Q: What does r²SCAN give for niobium zirconium vanadium nitride (NbZrVN₃) [#42]?
A: The DOS within ~0.4 eV of E_F is 0.299 states/eV per atom and the maximum local spin moment is 1.512 μ_B.

Task: estimate the r²SCAN result for scandium gallium aluminum selenide (Sc₂GaAlSe₆) [#8].
Answer: harmonic mean of the directional hole effective masses 1.277 m0

Task: estimate the GGA-PBE result for Ge1 Ir3 Si3 Ti1 [#6].
Answer: mean atomic volume 15.3 Å³/atom

Task: estimate the PBE+U result for Sr2Cu2VF12 [P-1].
Answer: mean atomic volume 15.0 Å³/atom

Q: What does r²SCAN+rVV10 give for the Ti-Zn compound Ti₃Zn₅ [#123] (remark: doubtful: it includes the strain energy of another functional's geometry)?
A: The ΔH_f is -0.24 eV/atom.

Task: estimate the r²SCAN result for scandium gallium aluminum oxide (ScGa₂AlO₆) [#146] (remark: without LO-TO splitting).
Answer: maximum zone-center phonon frequency (no LO-TO splitting) 700 cm^-1

Task: estimate the GGA-PBEsol result for zirconium nitride [#194] (+3% biaxial strain in the (0001) plane, other dimensions held).
Answer: lowest ω_opt(Γ) (< 0 if imaginary) 158.3 cm^-1

Q: What does SevenNet-l3i5 (machine-learned potential) give for the Ta-V-Co compound TaVCo₆ [#187]?
A: The ΔH_f is -0.22 eV/atom.

Q: What does EAM (force field) give for face-centered cubic titanium?
A: The mean atomic volume is 17.9 Å³/atom.
Experiment gives Ti (P63/mmc) a volume of 17.66 Å³/atom (diffraction).

Q: What does r²SCAN+D3(BJ) give for platinum ditelluride [#164] (+3% uniaxial strain along [0001], other dimensions held)?
A: The theoretical band gap E_g is 0.00 eV.
As measured, PtTe2 (layered 1T, P-3m1) has a band gap of 0.5 eV (monolayer, scanning tunneling spectroscopy).

Q: What does GGA-PBEsol give for strontium zirconium selenide [#194] (at 1 GPa) (remark: doubtful)?
A: The DOS within ~0.2 eV of E_F is 0.289 states/eV per atom.

Task: estimate the GGA-PBE result for lithium manganese niobium oxide (Li₂MnNbO₄) [#74] (+0.75% biaxial strain in the (010) plane).
Answer: unit-cell parameter a 5.913 angstrom, b lattice parameter 6.125 angstrom, lattice parameter c 9.025 angstrom, crystallographic density D_x 4.587 g/cc, average nearest-neighbor distance 2.086 angstrom and shortest O nearest-neighbour distance 2.013 angstrom

Task: estimate the PBE0@PBE result for silver gold iodide (Ag₃AuI₄) [#156] (-0.5% biaxial strain in the (0001) plane).
Answer: theoretical minimum direct energy gap 2.567 eV

Task: estimate the MACE-MPA-0 (machine-learned potential) result for strontium titanium tin oxide (SrTi₂SnO₆) [#225].
Answer: bulk modulus 183 GPa

Task: estimate the optB86b-vdW result for lithium niobium sulfide (LiNbS₃) [#12] (at 16 GPa) (remark: doubtful: it includes the strain energy of another functional's geometry).
Answer: enthalpy relative to the R3̄c phase -196.9 meV atom⁻¹

Task: estimate the GGA-PBE result for Ge1 Ni1 Pt1 Si1 [#6].
Answer: mean atomic volume 14.5 Å³/atom

Task: estimate the SevenNet-0 (machine-learned potential) result for strontium lead tin oxide (Sr₂PbSnO₆) [#87] (remark: without LO-TO splitting).
Answer: maximum zone-center phonon frequency (no LO-TO splitting) 657 cm^-1

Q: What does r²SCAN give for manganese selenide (Mn₅Se₈) [#12]?
A: The magnetic moment per atom is 0.20 μB/atom.

Task: estimate the Stillinger-Weber (force field) result for cadmium mercury zinc telluride (CdHgZnTe₃) [#44] (+1.5% biaxial strain in the (001) plane).
Answer: mean atomic volume 32.3 Å³/atom

Q: What does PBE+U give for cobalt indium gallium oxide (Co₂InGaO₅) [#194]?
A: The mean atomic volume is 12.2 Å³/atom.

Q: What does r²SCAN give for a sheet of PbO?
A: The CBM depth below vacuum is 1.85 eV.

Task: estimate the GLLB-SC result for magnesium cadmium mercury telluride (Mg₂CdHgTe₄) [#8] (+2% biaxial strain in the (010) plane, other dimensions held).
Answer: average electron effective mass 0.14 m0

Q: What does GGA-PBE give for beta-molybdenum diboride?
A: The crystallographic density D_x is 7.098 g/cc, the average nearest-neighbor distance is 1.936 angstrom, the unit-cell parameter a is 3.016 angstrom, the lattice parameter c is 20.95 angstrom and the minimum Mo–neighbor distance d_min is 2.217 angstrom.
When it is measured, the density is 7.12 g/cm³ (rhomb) and a = 3.015, c = 20.971 Å.

Task: estimate the PET-MAD-S 1.6 (machine-learned potential) result for B1 C2 Li2 [#139].
Answer: lowest ω_opt(Γ) (< 0 if imaginary) 245.7 cm^-1